Calculated properties

Q: What does PBEsol give for orthorhombic MoP2 (Cmc2_1, no. 36)?
A: The DOS within ~0.4 eV of EF is 0.180 states/eV per atom.

Task: estimate the r²SCAN+SOC result for A15 Mo3Si (Pm-3n, no. 223).
Answer: formation energy per atom -0.33 eV atom⁻¹
In the lab, it shows a formation enthalpy of -125.2 kJ/mol (298 K, combustion calorimetry).

Q: What does MACE-MPA-0 (machine-learned potential) give for ZrO2 (Pnma)?
A: The atomic volume is 15.3 Å³/atom.
In experiments on ZrO2 (P21/c), the volume is 11.72 Å³/atom (diffraction).

Q: What does HSE06+D3 give for rhombohedral TiPt2Se3S3 (R-3, no. 148) (superlattice, 2/2 stacking)?
A: The computed electronic band gap is 1.58 eV.

Q: What does HSE06 give for tetragonal HfZrNi2Au2Si4 (P-4m2, no. 115) (superlattice, 1/1 stacking)?
A: The computed electronic band gap is 0.00 eV.

Q: What does r2SCAN give for cubic Li2YAg (F-43m, no. 216)?
A: The formation energy per atom is -0.04 eV atom⁻¹.

Task: estimate the r2SCAN result for orthorhombic SrCaIr2O6 (Amm2, no. 38) (superlattice, 1/1 stacking).
Answer: mean separation ⟨d⟩ between strontium and its 8 closest neighbors 2.541 angstrom

Q: What does PBEsol give for Nb2CrIr (P4/mmm)?
A: The DOS within ~0.4 eV of EF is 0.743 states/eV per atom.

Q: What does r2SCAN give for orthorhombic Cs3CuAgI (Pmma, no. 51) (superlattice, 2/2 stacking) (remark: doubtful: the gap is so narrow that the bands may be inverted)?
A: The directional harmonic mean hole mass ⟨1/mh*⟩⁻¹ is 0.249 m_e.

Q: What does PBEsol give for hexagonal NpAl2 (P6/mmm, no. 191)?
A: The DOS within ~0.4 eV of EF is 1.557 states/eV per atom, the spin polarisation in the vicinity of the Fermi level is 39.97 %, the shear modulus (VRH average) is 58.53 GPa, the Hill Young's modulus EH is 143.4 GPa, the elastic stiffness coefficient c11 is 148.2 GPa and the elastic stiffness coefficient c12 is 69.30 GPa.

Q: What does r2SCAN give for ferroelectric LiTaO3 (R3c)?
A: The atomic volume is 10.5 Å³/atom.
In the lab, it shows a volume of 10.57 Å³/atom (293 K, diffraction).

Q: What does PBEsol give for trigonal BaSrAu2As2 (P-3m1, no. 164) (superlattice, 1/1 stacking)?
A: The shear modulus (VRH average) is 36.14 GPa, the Hill Young's modulus EH is 90.74 GPa, the highest Γ-point phonon frequency of the simulation cell is 163.4 cm-1, the Poisson's ratio (Voigt–Reuss–Hill average) is 0.255, the longitudinal sound velocity vl (polycrystalline) is 3.631 km s⁻¹ and the speed of sound (shear waves, polycrystal) is 2.081 km s⁻¹.

Q: What does PET-OMat-S+D3(BJ) (machine-learned potential) give for rhombohedral Y2CSe (R3m, no. 160)?
A: The atomic volume is 19.7 Å³/atom.

Task: estimate the LDA result for trigonal Cs3RbK2BiAs (P3m1, no. 156) (superlattice, 1/1 stacking).
Answer: DOS within ~0.4 eV of EF 0.799 states/eV per atom

Task: estimate the HISS result for CdHgZn4Se2Te4 (C222) (1 + 1 superlattice).
Answer: directional harmonic mean hole mass ⟨1/mh*⟩⁻¹ 0.334 m_e

Q: What does r2SCAN give for orthorhombic NbNiPd (Pmmm, no. 47) (superlattice, 1/1 stacking)?
A: The mean separation ⟨d⟩ between nickel and its 12 closest neighbors is 2.708 angstrom.

Q: What does HSE06 give for Ag2SnAsS4 (P1)?
A: The DOS within ~0.4 eV of EF is 0.304 states/eV per atom.

Q: What does HISS+SOC give for monoclinic USbAsO6 (C2/m, no. 12) (superlattice, 2/2 stacking)?
A: The computed electronic band gap is 2.94 eV.

Q: What does PBEsol+U give for rhombohedral Zn2Cd2SeTe3 (R3m, no. 160) (superlattice, 2/2 stacking)?
A: The atomic volume is 29.7 Å³/atom.

Q: What does r²SCAN+rVV10 give for a nanosheet of Po3Bi2?
A: The IP is 5.10 eV.

Q: What does r²SCAN+D3(BJ) give for a nanosheet of Sb2S2Te (bilayer, 0° twist, S atop S)?
A: The electron affinity (EA) is 4.80 eV.

Task: estimate the HSE06 result for rhombohedral NaTaO3 (R3c, no. 161).
Answer: atomic volume 11.9 Å³/atom
In experiments on NaTaO3 (Pnma), the volume is 12.54 Å³/atom (diffraction).

Task: estimate the PET-OMAD-S+D3(BJ) (machine-learned potential) result for K2AlRhSeS3 (Cm) (2 + 2 superlattice).
Answer: formation energy per atom -1.09 eV atom⁻¹

Task: estimate the r2SCAN result for orthorhombic LaTaFeSn2 (Cmme, no. 67) (superlattice, 1/1 stacking).
Answer: mean separation ⟨d⟩ between iron and its 8 closest neighbors 2.863 angstrom

Task: estimate the N12 result for tetragonal Hf2ZrGeN4O2 (P4mm, no. 99) (superlattice, 1/1 stacking).
Answer: computed electronic band gap 0.00 eV

Task: estimate the PET-OMat-S (machine-learned potential) result for MnNi4Cu3 (P4/mmm).
Answer: atomic volume 11.3 Å³/atom

Q: What does HISS give for trigonal Cs2Al2BiAsH2 (P3m1, no. 156) (superlattice, 1/1 stacking)?
A: The atomic volume is 27.2 Å³/atom.

Task: estimate the HSE06 result for tetragonal SrSe2Te (P-42_1m, no. 113).
Answer: formation energy per atom -1.07 eV atom⁻¹

Task: estimate the PBEsol result for hexagonal AuIn (P6_3/mmc, no. 194).
Answer: elastic stiffness coefficient c33 135.5 GPa, elastic stiffness coefficient c44 37.00 GPa and Poisson's ratio (Voigt–Reuss–Hill average) 0.437

Task: estimate the PBEsol+SOC result for tetragonal Zn2VSe4 (I-4, no. 82).
Answer: magnetization M 0.14 μB/atom

Q: What does mBEEF give for trigonal PdTeSe (P-3m1, no. 164) (superlattice, 4/4 stacking)?
A: The DOS within ~0.4 eV of EF is 0.414 states/eV per atom.

Q: What does PBEsol give for trigonal Sc3Sb2Te (P-3m1, no. 164)?
A: The atomic volume is 24.5 Å³/atom.